With PBEsol, we obtain for Fe3CoB4 (No. 6) (uniaxially strained by +1% along [001]) a volume of 7.7 Å³/atom.
Calculations on NiFe2 (No. 139) with MEAM (force field) yield a bulk modulus of 174 GPa. Experimentally, NiFe2 (alloy, Fm-3m) has a bulk modulus of 101.6 GPa (298 K, adiabatic).
With BLYP, we obtain for TaMoN2 (No. 187) (pressurized to 6 GPa) a density of states within about 0.2 eV of the Fermi level of 0.438 states/eV per atom.
Calculations on HfTeF2 (P4/mmm) (-2% biaxial strain in the (001) plane) with PET-MAD-S 1.6 (machine-learned potential) (remark: without LO-TO splitting) yield a highest zone-center phonon frequency of 480 cm-1.
With PBEsol, we obtain for GdAgGe (No. 189) ((0001) in-plane biaxial strain of -0.8%) a lattice constant a of 7.027 Å, a lattice constant c of 4.241 Å, a density of 9.278 g/cm³, a mean distance to the nearest neighbour of 2.782 Å, a shortest distance from Ag to its first shell of neighbours of 2.694 Å and a longest distance from Ag to its first shell of neighbours of 3.326 Å. Experimentally, unstrained GdAgGe (P-62m) has a = 7.165, c = 4.234 Å (diffraction).
Calculations on Cu4Al3 (No. 12) ((001) in-plane biaxial strain of -2%) with r²SCAN yield a volume of 12.6 Å³/atom.
Calculations on Ge2CO6 (No. 5) (under +3% shear between [010] and [100]) with PET-MAD-S 1.6 (machine-learned potential) yield an energy relative to the unstrained cell of 1.179 meV/atom and a shear stress of 1.071 GPa.
Calculations on InGaSb2 (No. 156) (uniaxially strained by -2% along [11-20]) with PBEsol yield a volume of 31.3 Å³/atom.